Computed values

orthorhombic Sn3SiGe2 (Imm2), biaxially strained by -2% in the (001) plane; DFT (LDA) (remark: doubtful); near-Fermi-level density of states (DOS, window half-width ≈ 0.2 eV) 0.055 states/eV per atom
perovskite sodium magnesium fluoride (Pnma), biaxially strained by +0.75% in the (001) plane; DFT-PBEsol; lowest zone-centre optic mode frequency (negative when imaginary) 89.02 cm⁻¹; mean high-frequency relative permittivity 1.985; long-wavelength index of refraction (isotropic average) 1.409 [experiment: unstrained NaMgF3 (orthorhombic perovskite (neighborite), Pnma): refractive index = 1.364 (at 589 nm)]
hexagonal silica (P6322), biaxially strained by +1.2% in the (10-10) plane; non-SCC DFTB (tight binding); strain energy per atom 2.506 meV atom⁻¹; half-trace of the in-plane stress tensor (compression negative) 2.253 GPa
monoclinic RhNiMg2O5 (Cc); PBE+U; cell length a 14.86 Å; unit-cell edge length b 5.288 Å; lattice parameter c 5.416 Å; angle between the a and c axes of the conventional cell 110.5 deg
SnSi7C8 (P3m1); DFT-r2SCAN; average volume per atom 11 Å³/atom
clinoenstatite (magnesium metasilicate) (P21/c), biaxially strained by -0.8% in the (010) plane; DFT-PBEsol; electron effective mass m* 0.42 mₑ
orthorhombic Si5C4Ge (Imm2), biaxially strained by -1.5% in the (001) plane; DFT (LDA); near-Fermi-level density of states (DOS, window half-width ≈ 0.2 eV) 0.089 states/eV per atom
L12 Pt3V; DFT-r2SCAN; total magnetic moment per atom 0.3 Bohr magnetons per atom [experiment: saturation moment per atom = 0.025 μB (4.2 K, high-field magnetization to 150 kOe)]
orthorhombic PbSnGe2 (Pmm2); DFT-PBEsol; cell length a 4.288 Å; unit-cell edge length b 4.414 Å; lattice parameter c 6.352 Å; crystallographic density D_x 6.508 g/cm3; average distance from each atom to its closest neighbor 2.616 Å; minimum distance from Pb to its nearest neighbors 2.721 Å
tetragonal AgTh2 (I4/mcm); DFT-PBEsol; near-Fermi-level density of states (DOS, window half-width ≈ 0.2 eV) 1.258 states/eV per atom; Voigt–Reuss–Hill shear modulus 28.07 GPa; isotropic Young's modulus in the Voigt–Reuss–Hill (VRH) scheme 75.60 GPa; elastic stiffness constant C11 117.7 GPa; elastic stiffness constant C12 69.10 GPa; elastic stiffness constant C13 63.67 GPa
monoclinic VTi3B4 (Pm), biaxially strained by +1% in the (001) plane; DFT-PBE; average volume per atom 10 Å³/atom
rhombohedral TlSbPBr (R3m), biaxially strained by +1.6% in the (0001) plane; revPBE; near-Fermi-level density of states (DOS, window half-width ≈ 0.2 eV) 0.090 states/eV per atom
In2TeSe (P63mc); DFT (LDA); E_f -0.4 eV/atom
PbSb2O6-type SrSb2O6 (P-31m); RPBE; calculated bandgap 2.4 eV [experiment: band gap = 5.0 eV (powder, optical)]
Mn2ZrTiO6 (R3), +1.5% biaxial strain in the (0001) plane; DFT-PBE; total magnetic moment per atom 0.0 Bohr magnetons per atom
Fe2SSe, ultrathin sheet, uniaxial strain ε_xx = +3%, x ∥ shortest lattice vector; PBE0 (remark: doubtful: the k-mesh, or the interpolation on it, may be too coarse); vacuum work function 4.7 eV